Calculated properties

hexagonal TaAgS2 in P6_3mc by PBE -> calculated band gap 0.0 eV
Pt3Se4Te2, sheet, parallel-stacked bilayer, Se on top of Pt by PBE+D3(BJ) -> bilayer binding energy 0.547 J/m^2
monoclinic Zr2Sn2S4SeTe3 in Pm, 2/2 superlattice by SevenNet-0 (machine-learned potential) -> E_f -0.8 eV/atom
B2 CuPd, 1/1 superlattice by vdW-DF-cx -> atomic volume 13 A^3/atom [measured: CuPd (Pm-3m): volume 13.34 Å³/atom (diffraction)]